{"compound": "AgAlTa", "space_group": "P2₁/m", "method": "r2SCAN", "theoretical VBM–CBM gap [eV]": 0.00}
{"compound": "CsMo₂O₈Tm", "space_group": "P-3m1", "method": "HSE06", "remark": "4f levels left out", "theoretical VBM–CBM gap [eV]": 5.56}
{"compound": "Cs₄O₅Pu", "space_group": "I4", "method": "HSE06", "theoretical VBM–CBM gap [eV]": 3.11}
{"compound": "Ca₂CrNbO₆", "space_group": "Fm-3m", "method": "r2SCAN+U", "theoretical VBM–CBM gap [eV]": 1.94}
{"compound": "PbVF5", "space_group": "I4/m", "method": "HSE06", "theoretical VBM–CBM gap [eV]": 2.87}
{"compound": "CaFeO₈P₂Sr", "space_group": "P-1", "method": "HSE06", "theoretical VBM–CBM gap [eV]": 4.04}
{"compound": "H₄K₂Zn", "space_group": "Pnma", "method": "HSE06", "theoretical VBM–CBM gap [eV]": 5.26}
{"compound": "KNa2PrCl6", "space_group": "R3", "method": "HSE06", "remark": "4f levels left out", "theoretical VBM–CBM gap [eV]": 6.50}
{"compound": "BaNi₃Si₂", "space_group": "P6₃/mmc", "method": "HSE06", "theoretical VBM–CBM gap [eV]": 0.00}
{"compound": "CaRh6GeAs3", "space_group": "P-6m2", "method": "r2SCAN", "theoretical VBM–CBM gap [eV]": 0.00}
{"compound": "Sr2Ge3O8", "space_group": "C2/m", "method": "GW (G₀W₀@r2SCAN)", "theoretical VBM–CBM gap [eV]": 5.43}
{"compound": "Na7H5O", "space_group": "Cmcm", "method": "HSE06", "theoretical VBM–CBM gap [eV]": 3.82}
{"compound": "CsF₅Tc", "space_group": "Pmc2₁", "method": "HSE06", "theoretical VBM–CBM gap [eV]": 4.23}
{"compound": "Cl₆HgNpRb₂", "space_group": "R-3", "method": "r2SCAN+rVV10", "theoretical VBM–CBM gap [eV]": 1.32}
{"compound": "Bi₂ErRb₃S₆", "space_group": "C2/m", "method": "r2SCAN+rVV10", "remark": "4f levels left out", "theoretical VBM–CBM gap [eV]": 2.37}
{"compound": "SeZr₂", "space_group": "P6₃/mmc", "method": "HSE06", "theoretical VBM–CBM gap [eV]": 0.00}
{"compound": "Hf₅InS₈", "space_group": "C2/m", "method": "r2SCAN", "theoretical VBM–CBM gap [eV]": 0.00}
{"compound": "CdF₄Tl₂", "space_group": "I4/mmm", "method": "HSE06", "theoretical VBM–CBM gap [eV]": 4.78}
{"compound": "chalcopyrite AgAlS2", "space_group": "I-42d", "method": "HSE06", "theoretical VBM–CBM gap [eV]": 3.16, "measured": "band gap 3.13 eV (single crystal, room-temperature gap)"}
{"compound": "F₈MgO₂V₂", "space_group": "C2/m", "method": "HSE06", "theoretical VBM–CBM gap [eV]": 5.42}
{"compound": "C₁₄H₁₂N₂O₈", "space_group": "P-1", "method": "r2SCAN+rVV10", "theoretical VBM–CBM gap [eV]": 2.20}
{"compound": "Rb3Co2F9", "space_group": "C2", "method": "r2SCAN+U", "theoretical VBM–CBM gap [eV]": 2.45}
{"compound": "AuBr₃Rb", "space_group": "C2/m", "method": "HSE06", "theoretical VBM–CBM gap [eV]": 0.77}
{"compound": "K₂O₅S₂", "space_group": "P2₁/m", "method": "HSE06", "theoretical VBM–CBM gap [eV]": 4.75}